## Al1 Gd2 Ni2 (Immm)
r²SCAN results
atomic volume: 18.9 Å³/atom

## Cu3 Mn1 O5 (P2/m)
r²SCAN results
remark: the magnetic order is undecided
magnetic moment: 0.00 μB per atom

## LiFeF4 (P2/c)
r2SCAN+U results
density ρ: 3.24 g/cm³
energy relative to competing phases: 32 meV/atom

## C3 N6 Sc2 (C2/m)
r²SCAN results
formation energy per atom: -0.86 eV/atom

## Br8 Ga2 Hg3 (P-1)
r2SCAN+rVV10 results
calculated minimum direct band gap: 2.71 eV

## monoclinic BaCO3
GGA-PBE results
atomic volume: 16.2 Å³/atom
measured: BaCO3 (Pnma): volume 15.23 Å³/atom (diffraction)

## As1 Fe1 Li1 (I-4m2)
r²SCAN results
density ρ: 4.66 g/cm³
energy relative to competing phases: 201 meV/atom
cohesive energy (E_coh): 3.33 eV/atom
DOS at EF: 0.42 per eV per atom

## Ni9Bi (P-3)
r²SCAN results
formation energy per atom: 0.09 eV/atom

## Hf1 Pt2 Th1 (Pnma), no spin
r²SCAN results
atomic volume: 21.5 Å³/atom

## FeAl3O6 (R3)
r2SCAN+U, quasi-harmonic to first order results
orientation-averaged CLTE at 300 K calculated with r²SCAN+U: 6.0 ×10⁻⁶ K⁻¹
r²SCAN+U average coefficient of linear thermal expansion between 300 and 1000 K: 7.9 ×10⁻⁶ K⁻¹
Grüneisen γ (r²SCAN+U, 300 K): 1.36

## B1 Lu3 O6 (P-1)
GGA-PBE results
density ρ: 7.97 g/cm³
cohesive energy (E_coh): 6.96 eV/atom

## CsLuO2 (P63/mmc)
r2SCAN+rVV10 results
formation energy per atom: -2.95 eV/atom

## pašavaite (Pd3Pb2Te2)
r2SCAN+rVV10 results
density ρ: 9.93 g/cm³
energy relative to competing phases: 7 meV/atom
cohesive energy (E_coh): 3.91 eV/atom
DOS at EF: 0.23 per eV per atom
measured: density 9.9 g/cm³ (pašavaite, directly measured, synthetic)

## Cl5 Cs2 In1 (P4/mmm)
r2SCAN+rVV10 results
atomic volume: 34.4 Å³/atom

## BaGdCuSe3 (Cmcm)
r2SCAN+rVV10 results
magnetic moment: 0.00 μB per atom

## TcSe2O6 (Imm2)
HSE06 results
calculated E_gap: 2.15 eV

## Cr1 Te1 (P-3m1)
r2SCAN+rVV10 results
magnetic moment: 2.00 μB per atom
measured: Cr1 Te1 (NiAs type, P63/mmc): saturation moment per atom 1.23 μB

## Li1 Np1 O6 Sr2 (P21/c)
GGA-PBE results
magnetic moment: 0.00 μB per atom

## F4 O1 Rb1 Ta1 (Immm)
r2SCAN+rVV10 results
calculated minimum direct band gap: 4.99 eV

## Cd1 Lu2 S4 (Fd-3m)
r2SCAN+rVV10 results
density ρ: 5.87 g/cm³
energy relative to competing phases: -24 meV/atom
cohesive energy (E_coh): 5.18 eV/atom
measured: density 5.91 g/cm³ (spinel, X-ray density)

## Rb1 S4 Ta1 Tl2 (I-42m)
HSE06 results
calculated E_gap: 3.36 eV

## Ba1 H6 Mn1 Ru1 (Fdd2)
r²SCAN results
magnetic moment: 0.00 μB per atom

## I1 O5 Rb3 (Cmcm)
HSE06 results
calculated E_gap: 4.00 eV

## Sn2SeS (Pmc21)
r2SCAN+rVV10 results
formation energy per atom: -0.49 eV/atom